At the SevenNet-l3i5 (machine-learned potential) level, Ni₃TlTe₃ [P6₃/m] (remark: without LO-TO splitting) shows a highest Γ-point phonon frequency of 213 1/cm. At the MACE-MPA-0+D3(BJ) (machine-learned potential) level, aluminium nitride [F4̄3m] ((111) in-plane biaxial strain of -2%) (remark: without LO-TO splitting) shows a highest Γ-point phonon frequency of 672 1/cm. When AlN (F-43m) is measured, the highest zone-centre phonon is 646 cm⁻¹ (film, infrared spectroscopic ellipsometry). According to DFT-PBEsol, rock-salt InN [Fm-3m] (+2.4% biaxial strain in the (001) plane) (remark: without LO-TO splitting) has a highest Γ-point phonon frequency of 357 1/cm. Experimentally, InN (F-43m) has a highest zone-centre phonon of 457 cm⁻¹ (film, Raman scattering). According to DFT-PBE, Pd₂BiSn [P6̄m2] (remark: without LO-TO splitting) has a highest Γ-point phonon frequency of 174 1/cm.